DFT results

| Crystal | Symmetry | System | Theory | Remark | Result | experiment |
|---|---|---|---|---|---|---|
| FeSnF₆ | R-3 | - | LDA+U | - | maximum local spin moment 3.761 Bohr magnetons | - |
| cesium hexafluoroosmate(V) | R-3 | - | HSE06 | - | maximum local spin moment 1.728 Bohr magnetons | - |
| InGaAlVAs4 | Pm | +2.4% uniaxial strain along [100] | r2SCAN+D3(BJ) | - | maximum local spin moment 1.919 Bohr magnetons; strain energy per atom 3.656 meV per atom; applied uniaxial stress (σ > 0 for tension) 2.056 GPa | - |
| Ca₄ZnCuO₆ | C2/m | - | HSE06 | - | maximum local spin moment 0.625 Bohr magnetons | - |
| Mg₃Mn₃Se₄Te₂ | P3m1 | - | AM05+U+SOC | not the ground state | maximum local spin moment 4.624 Bohr magnetons; max. abs. orbital moment on a single atom 0.012 Bohr magnetons | - |
| CoZn | Pm-3m | - | r²SCAN | doubtful | maximum local spin moment 1.231 Bohr magnetons | - |
| NiWF6 | R-3 | - | r²SCAN | - | maximum local spin moment 1.683 Bohr magnetons | - |
| Ni2SiO4 | Fd-3m | - | r2SCAN0 | - | maximum local spin moment 1.755 Bohr magnetons | Ni2SiO4 (Pnma): ordered moment = 2.08 μB (for Ni, 2 K, neutron powder diffraction) |
| KLa₂RuO₆ | C2/m | - | TASK | not the ground state | maximum local spin moment 2.166 Bohr magnetons | - |
| Mn₂VO₄ | C2/m | - | PBEsol+U | not the ground state | maximum local spin moment 4.503 Bohr magnetons | - |
| BaSrMnWO₆ | F-43m | - | PBEsol+U | - | maximum local spin moment 4.159 Bohr magnetons | - |
| barium hexafluoroiridate(IV) | R-3m | +1.5% (11-20) biaxial strain | HSE06 | - | maximum local spin moment 0.794 Bohr magnetons | - |